Simulation summary

crystal, symmetry, case, method, remark, result, measured
ScRbS2, R-3m, "(11-20) face, 9.5 Å film", WC, -, electron affinity 2.33 eV, -
SnGaTi4, P-6m2, -, HSE06, doubtful: it includes the strain energy of another functional's geometry, formation energy -0.40 eV per atom, -
RbKNaReO4, I-4, -, PBEsol, -, density 4.655 g/cm³; mean distance to the nearest neighbour 2.124 Å; lattice constant a 6.105 Å; lattice constant c 7.615 Å; mean distance from K to its 4 nearest neighbours 2.676 Å; mean distance from Na to its 4 nearest neighbours 2.338 Å, -
CsHSe, R3m, -, r²SCAN, without LO-TO splitting, highest zone-center phonon 2366 cm⁻¹, -
Li2RbF3, I4/mmm, "(100) face, 7.7 Å film", HSE06, -, electron affinity 0.79 eV, -
orthorhombic GeS, Pnma, "freestanding sheet, 1 layer", rev-vdW-DF2, doubtful: it relaxed to a cell whose proportions differ from the given one's by over 8%, calculated smallest direct gap 1.627 eV, "bulk GeS (Pnma): smallest direct gap 1.59 eV (single crystal, 295 K, photoreflectance)"
EuC2, I4/mmm, "(100) face, 5.7 Å film", r²SCAN, -, surface energy 1.13 J/m², -
Ge8SSe2Te5, P1, "neutral Te vacancy (site 3 of 5), 48-atom cell", MS0, -, calculated gap between filled and empty levels 0.155 eV, -